DFT results

With HSEsol+SOC, we obtain for Na3H2F (space group Immm) (at 1.5 GPa) a cell volume per atom of 12 Å³/atom. With SevenNet-l3i5 (machine-learned potential), we obtain for CuLaTe2 (space group P-421m) a cell volume per atom of 32 Å³/atom. Calculations on Ru2MoW3 (space group Cmmm) with r²SCAN+SOC yield a cell volume per atom of 15 Å³/atom. With r2SCAN meta-GGA, we obtain for Cs2NaLiTe2 (space group P-4m2) a cell volume per atom of 38 Å³/atom. With GGA-PBEsol, we obtain for cubic BaZrO3 (space group Pm-3m) a cell volume per atom of 15 Å³/atom. As measured, BaZrO3 (Pm-3m) has a volume of 14.73 Å³/atom (diffraction). Calculations on Hg3Cd3Se5Te (space group P3m1) with SG4 yield a cell volume per atom of 30 Å³/atom. With GGA-PBEsol, we obtain for Cu2CdSnTe2S2 (space group Fmm2) a cell volume per atom of 25 Å³/atom. With GGA-PBEsol, we obtain for Ga3In3Sb2P4 (space group Cm) ((001) plane strained biaxially by +0.8%) a cell volume per atom of 25 Å³/atom. With GGA-PBEsol, we obtain for sodium tetrachlorozincate (space group Cmmm) a cell volume per atom of 24 Å³/atom. With SevenNet-l3i5 (machine-learned potential), we obtain for SnLu2N (space group R-3m) a cell volume per atom of 19 Å³/atom. Calculations on SnCdLi2Se2Te2 (space group C2) with GGA-PBEsol yield a cell volume per atom of 28 Å³/atom. With GGA-PBEsol, we obtain for Zn7Se4S2Te (space group Cm) a cell volume per atom of 22 Å³/atom. Calculations on Zn3HgSe2Te2 (space group P3m1) with SevenNet-0+D3(BJ) (machine-learned potential) yield a cell volume per atom of 27 Å³/atom. Calculations on PNO2F6 (space group Cmmm) (at a pressure of 2 GPa) with rVV10 yield a cell volume per atom of 11 Å³/atom. Calculations on ε-titanium monoxide with GFN1-xTB (tight binding) yield a cell volume per atom of 10 Å³/atom. Experimentally, TiO (Fm-3m) has a volume of 9.89 Å³/atom (diffraction). With PET-MAD-S 1.6 (machine-learned potential), we obtain for Zr2La2O5Se2 (space group I4/mmm) (at a pressure of 6 GPa) a cell volume per atom of 18 Å³/atom. With MACE-MPA-0 (machine-learned potential), we obtain for LiBa2AgBr6 (space group R3) a cell volume per atom of 34 Å³/atom. Calculations on c-Zr3N4 (space group I-43d) (-1% biaxial strain in the (001) plane) with HSE06 hybrid DFT yield a cell volume per atom of 11 Å³/atom. When unstrained Zr3N4 (I-43d) is measured, the volume is 10.94 Å³/atom (diffraction). Calculations on ZnNaKO2 (space group C2/c) with r²SCAN+D3(BJ) yield a cell volume per atom of 15 Å³/atom. When ZnNaKO2 (P21/c) is measured, the volume is 15.13 Å³/atom (diffraction). With HSE06 hybrid DFT, we obtain for HfNbCrN3 (space group Imm2) a cell volume per atom of 11 Å³/atom. With PET-OMAD-S (machine-learned potential), we obtain for wurtzite aluminum nitride ((11-20) plane strained biaxially by -0.75%) a cell volume per atom of 10 Å³/atom. In experiments on unstrained AlN (P63mc), the volume is 10.43 Å³/atom (diffraction). Calculations on CaSrI4 (space group P2/m) ((100) plane strained biaxially by -1%) with SevenNet-0+D3(BJ) (machine-learned potential) yield a cell volume per atom of 41 Å³/atom. Calculations on TaTl2RbO4 (space group Cm) with N12 yield a cell volume per atom of 23 Å³/atom. With GGA-PBEsol, we obtain for dihafnium nitride (space group R-3m) a cell volume per atom of 15 Å³/atom. Calculations on ilmenite-type LiNbO3 (space group R-3) (+1% biaxial strain in the (0001) plane) with PET-OMat-S (machine-learned potential) yield a cell volume per atom of 12 Å³/atom. Experimentally, unstrained LiNbO3 (R-3) has a volume of 11.26 Å³/atom (diffraction). With DFT-LDA, we obtain for Ge2P2Te5 (space group P-3m1) a cell volume per atom of 25 Å³/atom. Calculations on Al3Zr5HfN3 (space group Cm) with GAM yield a cell volume per atom of 16 Å³/atom. Calculations on CuAl2-type Ta2Ni (space group I4/mcm) with EAM (force field) yield a cell volume per atom of 15 Å³/atom. Experiment gives Ta2Ni (I4/mcm) a volume of 15.69 Å³/atom (diffraction). With optB88-vdW, we obtain for rock-salt scandium monoselenide a cell volume per atom of 20 Å³/atom. When it is measured, the volume is 20.09 Å³/atom (diffraction). Calculations on GaSrB2O6 (space group R-3) with HSE06 hybrid DFT yield a cell volume per atom of 11 Å³/atom. Calculations on Ti3ZrSi4 (space group Cm) (under uniaxial strain of +1% in the [100] direction) with MACE-MPA-0 (machine-learned potential) yield a cell volume per atom of 16 Å³/atom. With PET-MAD-S 1.6 (machine-learned potential), we obtain for Sn2CdPbSe4 (space group C2/m) a cell volume per atom of 27 Å³/atom.